Simulation summary

| Compound | Space group | System | Functional | Result | experimental value |
|---|---|---|---|---|---|
| rutile germanium(IV) oxide | No. 136 | under biaxial strain of +3% in the (001) plane, other dimensions fixed | GW (G0W0@PBE) | calculated band-gap energy 2.39 eV | unstrained GeO2 (rutile, P42/mnm): band gap = 4.68 eV (10 K, optical absorption) |
| Cd3ZnPbSeTe4 | No. 21 | fixed Cd3ZnHgSeTe4 cell | r²SCAN | mean distance to the closest neighbouring atom 2.686 Å; ⟨d⟩ from the Pb site to its 4 NNs 3.030 Å | - |